With PET-OMat-S (machine-learned potential), we obtain for TiWMoAl5 in P4/mmm (remark: without LO-TO splitting) a top optical phonon of 348 cm⁻¹. Calculations on SrAgP in P63/mmc with PET-OMAD-S (machine-learned potential) (remark: without LO-TO splitting) yield a top optical phonon of 253 cm⁻¹. With GGA-PBEsol, we obtain for rock-salt SrO in Fm-3m (at 3 GPa) (remark: without LO-TO splitting) a top optical phonon of 224 cm⁻¹. When SrO (Fm-3m) at ambient pressure is measured, the highest zone-centre phonon is 224.2 cm⁻¹ (TO mode). With GGA-PBEsol, we obtain for LuPd2Sn in Fm-3m (remark: without LO-TO splitting) a top optical phonon of 138 cm⁻¹. Calculations on hexagonal Na$_3$P (-2% biaxial strain parallel to (0001)) with PET-MAD-S 1.6 (machine-learned potential) (remark: without LO-TO splitting) yield a top optical phonon of 264 cm⁻¹. Calculations on WGeTa in I4mm with SevenNet-l3i5 (machine-learned potential) (remark: without LO-TO splitting) yield a top optical phonon of 194 cm⁻¹. Calculations on NiAs-type ScTe in P6$_3$/mmc (+2.4% [0001] uniaxial strain) with MACE-MPA-0 (machine-learned potential) (remark: without LO-TO splitting) yield a top optical phonon of 176 cm⁻¹. With GGA-PBE, we obtain for rock-salt LiCl in Fm-3m (remark: without LO-TO splitting) a top optical phonon of 171 cm⁻¹. When LiCl (Fm-3m) is measured, the highest zone-centre phonon is 201 cm⁻¹ (film, far-infrared transmission). With GGA-PBEsol, we obtain for rhombohedral Al4C3 in R-3m (remark: without LO-TO splitting) a top optical phonon of 860 cm⁻¹. When it is measured, the highest zone-centre phonon is 864.4 cm⁻¹ (powder, Raman). Calculations on NaCl-type CaS with r²SCAN (remark: without LO-TO splitting) yield a top optical phonon of 226 cm⁻¹. As measured, it has a highest zone-centre phonon of 232 cm⁻¹ (infrared spectroscopy). Calculations on zinc-blende CdSe with PET-OMAD-S (machine-learned potential) (remark: without LO-TO splitting) yield a top optical phonon of 167 cm⁻¹. Experimentally, CdSe (F-43m) has a zone-centre TO phonon of 169 cm⁻¹ (zincblende, 300 K). Calculations on B1 SrS (+1.5% biaxial strain parallel to (111)) with GGA-PBEsol (remark: without LO-TO splitting) yield a top optical phonon of 178 cm⁻¹. Measurements on unstrained SrS (Fm-3m) find a zone-centre TO phonon of 185 cm⁻¹. With GGA-PBEsol, we obtain for A-La$_2$O$_3$ (remark: without LO-TO splitting) a top optical phonon of 439 cm⁻¹. Measurements on La2O3 (P-3m1) find a highest zone-centre phonon of 408 cm⁻¹ (single crystal, Raman spectroscopy). Calculations on HgKAs in P6$_3$/mmc with GGA-PBEsol (remark: without LO-TO splitting) yield a top optical phonon of 159 cm⁻¹. With PET-OMAD-S (machine-learned potential), we obtain for epsilon-TiH2 in I4/mmm (at 3 GPa) (remark: without LO-TO splitting) a top optical phonon of 1361 cm⁻¹. With GGA-PBE, we obtain for CsCl-type RuTi (under 6 GPa pressure) (remark: without LO-TO splitting) a top optical phonon of 233 cm⁻¹. Calculations on cubic BAs in F-43m (+3% biaxial strain in the (001) plane) with GGA-PBEsol (remark: without LO-TO splitting) yield a top optical phonon of 667 cm⁻¹. When unstrained BAs (zinc blende, F-43m) is measured, the highest zone-centre phonon is 698 cm⁻¹ (single crystal, 294 K, Raman spectroscopy). With GGA-PBEsol, we obtain for NaAsCO in R3m (remark: without LO-TO splitting) a top optical phonon of 1909 cm⁻¹. With GGA-PBEsol, we obtain for tetragonal WBaO$_4$ (remark: without LO-TO splitting) a top optical phonon of 916 cm⁻¹. Experimentally, it has a highest zone-centre phonon of 926 cm⁻¹ (scheelite, single crystal, 300 K, Raman scattering). With GGA-PBEsol, we obtain for rutile-type IrO$_2$ (remark: without LO-TO splitting) a top optical phonon of 750 cm⁻¹. As measured, IrO2 (P42/mnm) has a highest zone-centre phonon of 752 cm⁻¹ (rutile, Raman scattering). With PET-OMAD-S (machine-learned potential), we obtain for Al$_2$InNAs$_2$ in I-4m2 (remark: without LO-TO splitting) a top optical phonon of 438 cm⁻¹. Calculations on AlWCAs in P3m1 with PET-OMAD-S (machine-learned potential) (remark: without LO-TO splitting) yield a top optical phonon of 592 cm⁻¹. Calculations on NiRuCu2 in I4/mmm with MACE-MPA-0 (machine-learned potential) (remark: without LO-TO splitting) yield a top optical phonon of 247 cm⁻¹. Calculations on AlScN$_2$ in P-4m2 (biaxially strained by -2.4% in the (001) plane, cell otherwise fixed) with GGA-PBE (remark: without LO-TO splitting) yield a top optical phonon of 686 cm⁻¹.